{"compound": "MgAl2GeN4", "space_group": "Pmn21", "method": "r2SCAN with the gap of HSE06, with independent particles", "maximum principal index of refraction at λ = 1310 nm": 2.06}
{"compound": "CaCd2O3", "space_group": "#63", "method": "DD-r2SCANH with spin-orbit coupling", "theoretical bandgap [eV]": 2.71}
{"compound": "Al6Ge5", "space_group": "#167", "method": "r2SCANh", "theoretical bandgap [eV]": 1.02}
{"compound": "silicon disulfide", "space_group": "#14", "method": "optB86b-vdW", "total magnetic moment per atom [μB/atom]": 0.00}
{"compound": "Al2O12Sn4", "space_group": "#2", "method": "DD-RSH-CAM with spin-orbit coupling", "theoretical minimum direct energy gap less the fundamental gap with the dielectric-dependent range-separated hybrid DD-RSH-CAM [eV]": 0.12}
{"compound": "wurtz-stannite Cu2MgSe4Si", "method": "HSE06", "formation energy [eV per atom]": -0.69}
{"compound": "As3Ba4", "space_group": "#220", "method": "r2SCAN+rVV10, from the Fermi surface", "average Drude plasma frequency [eV]": 1.41}
{"compound": "LiP4Ru6", "space_group": "#187", "method": "r²SCAN", "rms Fermi velocity [10⁵ m/s]": 3.29, "plasma energy along the a direction [eV]": 2.19, "plasma frequency along the b axis [eV]": 2.19, "c-axis plasma frequency [eV]": 3.96}
{"compound": "GaGe3Ni4", "space_group": "#26", "method": "r²SCAN", "bulk modulus B [GPa]": 150}
{"compound": "Sc2Si2O7", "space_group": "P21/c", "method": "r²SCAN", "total magnetic moment per atom [μB/atom]": 0.00}
{"compound": "Cd4CsP3", "space_group": "#123", "system": "(001)-oriented surface", "method": "r2SCAN+rVV10", "E_surf [J/m²]": 0.36}
{"compound": "Ag3Pt", "space_group": "#47", "method": "r²SCAN", "bulk modulus B [GPa]": 136}
{"compound": "F6MgNi", "space_group": "#148", "method": "r2SCAN+U+rVV10", "bulk modulus B [GPa]": 53}
{"compound": "sulvanite-type Cu3TaS4", "space_group": "P-43m", "system": "temperature: 300", "method": "HSE06", "κ_ph at 300 K along the most thermally conductive direction, from the BTE at the HSE06 level [W/mK]": 4.75, "average isotopically pure lattice thermal conductivity at 300 K (BTE, HSE06) [W/mK]": 4.78, "four-phonon scattering fraction for heat-carrying phonons at 300 K (BTE, HSE06) [%]": 14.2, "MFP below which phonons contribute 50% of κ_lat at 300 K (HSE06, BTE) [nm]": 129.4, "a-axis lattice thermal conductivity at 300 K (BTE, HSE06) [W/mK]": 4.75, "lattice contribution to the thermal conductivity along b at 300 K (Boltzmann transport, HSE06 hybrid functional) [W/mK]": 4.75}
{"compound": "Al4As4CdS", "space_group": "#160", "method": "DD-RSH-CAM with spin-orbit coupling", "theoretical minimum direct energy gap less the fundamental gap with the dielectric-dependent range-separated hybrid DD-RSH-CAM [eV]": 0.17}
{"compound": "Ca3In2O6", "space_group": "Pbam", "method": "an independent-particle absorption spectrum (r2SCAN, shifted to HSE06's gap)", "photovoltaic efficiency limit for an absorber thickness of 50 nm [%]": 0.181, "theoretical optical absorption edge minus bandgap [eV]": 0.27}
{"compound": "HfNbP", "space_group": "#189", "method": "r²SCAN", "density [g/cm³]": 10.02, "ΔE vs. competing phases [meV/atom]": 133, "cohesive energy [eV per atom]": 6.39, "DOS at the Fermi level [per eV per atom]": 0.964}
{"compound": "Cu3Ho4Pt", "space_group": "#229", "method": "r²SCAN", "bulk modulus B [GPa]": 92}
{"compound": "Ca3CdO4", "space_group": "#44", "system": "(100)-oriented surface", "method": "r²SCAN", "E_surf [J/m²]": 0.87}
{"compound": "HfNi2Si3", "space_group": "I4/mmm", "system": "(110) surface, no spin", "method": "r²SCAN", "vacuum work function [eV]": 4.44}
{"compound": "CdS4Sc2", "space_group": "#227", "experiment": "band gap = 2.3 eV (spinel)", "method": "QSGW", "theoretical bandgap [eV]": 2.87}
{"compound": "In3Pd4", "space_group": "#148", "method": "r²SCAN", "total magnetic moment per atom [μB/atom]": 0.00}
{"compound": "beta-yttrium fluoride", "experiment": "volume = 11.96 Å³/atom (diffraction)", "method": "r²SCAN", "volume per atom [A^3/atom]": 12.0}
{"compound": "Lu2Ru2O7", "space_group": "Fd-3m", "method": "Boltzmann equation in r2SCAN", "wave-like tunneling fraction of the lattice thermal conductivity at 300 K from the Boltzmann transport equation with r2SCAN [%]": 14.68, "mean relative phonon linewidth at 300 K (BTE, r2SCAN) [%]": 3.95}